First-principles data

LiGaS2 (P-4m2) by DFT-r2SCAN => V/N 20 Å3/atom [experiment: LiGaS2 (Pna21): volume 19.90 Å³/atom (diffraction)]
monoclinic Ag2Tl3SbTe4 (#12) by r2SCAN+rVV10 => V/N 31 Å3/atom
rhombohedral potassium tin fluoride (KSnF3) (#161) by DFT-r2SCAN => V/N 20 Å3/atom [experiment: KSnF3 (P-1): volume 19.00 Å³/atom (293 K, diffraction)]
Sr2YbPt2 (P-3m1) by DFT-r2SCAN => V/N 28 Å3/atom
LiSbTe2 (R-3m) by r2SCAN+rVV10 => V/N 28 Å3/atom
tetragonal copper mercury sulfide (CuHgS2) (#122) by DFT-r2SCAN => V/N 21 Å3/atom
SrCd5Zn2 (Immm) by DFT-r2SCAN => V/N 23 Å3/atom
orthorhombic Ba2KGe2Cl (#65) by DFT-PBEsol => V/N 33 Å3/atom
tetragonal Sc2Sr3O5I2 (#139) by r2SCAN+rVV10 => V/N 20 Å3/atom
hexagonal SbF3 (#173) by r2SCAN+rVV10 => V/N 17 Å3/atom [experiment: SbF3 (Ama2): volume 16.76 Å³/atom (diffraction)]
Sr2ZnTeO6 (C2/m) by DFT-HSE06 => V/N 13 Å3/atom
tetragonal titanium tin telluride (TiSnTe) (#129) by r2SCAN+rVV10 => V/N 22 Å3/atom
triclinic aluminum vanadium oxide (AlVO4) (#2) by DFT-r2SCAN => V/N 14 Å3/atom
orthorhombic Ti2O3F (#38) by r2SCAN+rVV10 => V/N 11 Å3/atom
monoclinic indium selenide (In2Se3) (#5) by HSE06+D3 => V/N 25 Å3/atom [experiment: In2Se3 (R-3m): volume 27.85 Å³/atom (diffraction)]
cubic intermetallic LiCu2Zn (#225) by DFT-PBEsol => V/N 12 Å3/atom
rhombohedral cerium thorium carbide (CeThC2) (#166) by DFT-r2SCAN => V/N 18 Å3/atom
Sr4NiPdCu2 (Pmm2) by DFT-r2SCAN => V/N 27 Å3/atom
hexagonal yttrium scandium telluride (YSc2Te3) (#194) by DFT-r2SCAN => V/N 27 Å3/atom
AuInO2 (I-42d) by DFT-PBEsol => V/N 16 Å3/atom
orthorhombic ordered TaO2I0.5Cl0.5 (#38) by r2SCAN+rVV10 => V/N 17 Å3/atom
Ti2Be2Ge (Cmmm) by DFT-r2SCAN => V/N 13 Å3/atom
trigonal Ti2AgSi2N5 (#164) by r2SCAN+rVV10 => V/N 11 Å3/atom
rhombohedral intermetallic Mg2Pd2Sn (#166) by DFT-r2SCAN => V/N 17 Å3/atom